Calculated properties

[SCAN+rVV10] AlN [Fm-3m], -1% uniaxial strain along [110]: computed min. direct gap = 6.690 eV [experiment: AlN (F-43m): smallest direct gap 5.93 eV (film, spectroscopic ellipsometry)]
[MACE-MPA-0 (machine-learned potential)] CrMo2N4Ru [P-3m1] (remark: doubtful: the cell is unstable against strain in DFT): elastic tensor component C44 = 123.4 GPa, VRH Poisson's ratio = 0.312, aggregate compressional wave velocity V_P = 7.761 km s⁻¹, polycrystalline shear wave velocity = 4.057 km s⁻¹, Θ_D (elastic) = 636.9 K